Simulation summary

An Al dopant on a Sn site (Al_{Sn}) in monoclinic SnSi₂O₆ [C2] (1 in 4) was studied in GGA-PBE, where its computed largest gap near EF equals 3.174 eV and its computed E_gap (HOMO-LUMO) equals 0.000 eV.

Within HSE06@PBE, a Sb dopant on a Si site (Sb_{Si}) in orthorhombic SiO₂ [Pna2₁] (25% Sb) is found to have a computed largest gap near EF of 3.312 eV, a computed E_gap (HOMO-LUMO) of 1.598 eV, a total spin magnetic moment of the cell of 1 μ_B and a maximum atom-resolved spin moment of 0.196 μ_B. Experimentally, undoped SiO2 (phase not stated) has a band gap of 9.0 eV (indirect).

A neutral missing O atom (v_{O}) (next to 3 Mg and 1 Zn) in monoclinic ZnMgO₂ [Cm] (under -2% of biaxial strain in the (10-10) plane, 32-atom cell) was studied in GGA-PBE, where its computed largest gap near EF equals 1.854 eV and its computed E_gap (HOMO-LUMO) equals 1.854 eV. In the lab, ZnMgO2 (alloy, P63mc) shows a band gap of 4.5 eV (film).

An Al dopant on a Ga site (Al_{Ga}) in zincblende GaAs (1 in 16) was studied in HSE06@PBE, where its computed largest gap near EF equals 1.204 eV and its computed E_gap (HOMO-LUMO) equals 1.204 eV. In experiments on undoped GaAs (zincblende, F-43m), the band gap is 1.43 eV.